When La3FeAl2O9 [Cmmm] (-1.6% uniaxial deformation along [010]) is calculated with DFT (PBEsol) (remark: doubtful), the volume is 10.7 Å³ per atom. When InBN2 [P3m1] is calculated with r2SCAN meta-GGA, the computed band gap is 1.20 eV. We ran AM05 on Pb2Ge3C [Cm] and found that its density of states within about 0.2 eV of the Fermi level is 0.136 states/eV per atom. When BaAl4O7 [C2/c] is calculated with AM05, the computed smallest direct gap is 3.822 eV. We ran r2SCAN meta-GGA on UCo2 [Fd-3m] (remark: doubtful) and found that its lowest optical phonon at the zone centre (negative if imaginary) is 62.25 cm⁻¹. When C16H8N2 [P-1] is calculated with r²SCAN+D3(BJ), the volume is 10.1 Å³ per atom. In experiments on C16H8N2 (P-1), the volume is 10.38 Å³/atom (103 K, diffraction). We ran PBEsol+DMFT on Ru5Al2In [Cmmm] and found that its largest lasting moment of a d shell in the paramagnet is 1.314 μB and its largest instantaneous moment of a d shell is 1.941 μB. We ran r2SCAN meta-GGA on Ti3SiO [Cmcm] and found that its volume is 13.0 Å³ per atom. When Zr2Nb3Te4 [Cm] is calculated with DFT (PBEsol), the mean distance from the Zr site to its 7 nearest neighbours is 2.905 Å. We ran SevenNet-0 (machine-learned potential) on MnBiO [R-3m] (remark: without LO-TO splitting) and found that its highest zone-center phonon frequency is 327 cm⁻¹. We ran DFT (PBEsol) on MnPd4CuGa2 [P4/mmm] (at 3 GPa) and found that its density of states within about 0.4 eV of the Fermi level is 0.402 states/eV per atom and its largest spin moment on one atom is 3.680 μB. We ran DFT (PBEsol) on ordered AlP0.5As0.5 [R-3m] and found that its volume is 22.4 Å³ per atom. We ran HSE06 hybrid DFT on FePd7 [Fm-3m] (+2.25% biaxial strain parallel to (110), zero out-of-plane strain) and found that its density of states within about 0.2 eV of the Fermi level is 0.482 states/eV per atom, its spin polarisation near the Fermi level is -63.36 % and its largest spin moment on one atom is 3.856 μB. When ordered CrS1.5Se0.5 [P3m1] is calculated with r²SCAN+rVV10 (remark: doubtful: it includes the strain energy of another functional's geometry), the formation energy is -0.63 eV per atom. We ran HSE12s on Ta2W3Mo2 [R-3m] ((0001) biaxial strain, ε = -2%) and found that its density of states within about 0.2 eV of the Fermi level is 0.254 states/eV per atom, its energy relative to the unstrained cell is 17.30 meV/atom and its mean in-plane stress, positive in tension is -8.476 GPa. We ran MS2 on TlAgMnSnBr6 [R3] (remark: doubtful: it includes the strain energy of another functional's geometry) and found that its formation energy is -0.72 eV per atom. When Cs2TaOCl5 [I4mm] is calculated with DFT (PBEsol) (remark: without LO-TO splitting), the highest zone-center phonon frequency is 901 cm⁻¹. When MgCs2SiTeSe3 [Cm] is calculated with AK13, the onset of strong absorption (10 per μm) is 3.930 eV, the reflectance at 589 nm is 12.77 %, the refractive index at 589 nm is 2.112, the extinction coefficient at 589 nm is 0.000, the refractive index at 193 nm is 2.632 and the extinction coefficient at 193 nm is 1.341. When AgIr2Cu21 [P2/m] is calculated with EV93, the computed band gap is 0.00 eV. We ran rev-vdW-DF2 on WAg3 [Pm-3m] (remark: doubtful: it includes the strain energy of another functional's geometry) and found that its formation energy is 0.97 eV per atom. When Co5Ni7 [C2/m] is calculated with PET-OMat-S (machine-learned potential), the bulk modulus is 184 GPa. We ran r2SCAN meta-GGA on SnCdTeSe [P4/mmm] (at 1 GPa) and found that its density of states within about 0.2 eV of the Fermi level is 0.156 states/eV per atom and its mean Fermi velocity is 7.898 10⁵ m/s. We ran SevenNet-l3i5 (machine-learned potential) on Fe7Pd2 [P-3m1] and found that its formation energy is -0.04 eV per atom. We ran EAM (force field) on Co2Pd2Ni3 [R3m] and found that its bulk modulus is 162 GPa. We ran DD-RSH-CAM on CdZn6Se7 [R3m] (-0.75% biaxial strain in the (0001) plane) and found that its computed smallest direct gap is 2.203 eV. When Fe5Co2Pd [I-4m2] is calculated with DFT (PBEsol) (remark: doubtful: the cells may differ in a second way, such as a distortion that only some of them made, so their differences needn't come from the stated change), the volume is 11.6 Å³ per atom. We ran LAK on CoRh3As4P4 [P1] and found that its mean electron effective mass is 1.03 electron masses. We ran HSE06+D3(BJ) on ordered Ga0.875Al0.125Te [P3m1] and found that its formation energy is -0.40 eV per atom. We ran BEEF-vdW on Pb2CaNAs [P4/mmm] and found that its volume is 24.6 Å³ per atom. When M'-type lutetium orthotantalate ((100) biaxial strain, ε = +2%) is calculated with DFT (PBEsol), the hole mass (harmonic mean over directions) is 1.418 m_e, the energy relative to the unstrained cell is 6.559 meV/atom and the mean in-plane stress, positive in tension is 4.305 GPa. When beta-GaS [P63/mmc] (+1.5% uniaxial strain along [11-20], other dimensions held) is calculated with HSE06+D3, the mean electron effective mass is 0.49 electron masses. When CsScMnCl6 [P312] is calculated with HSE06 hybrid DFT, the formation energy is -2.08 eV per atom.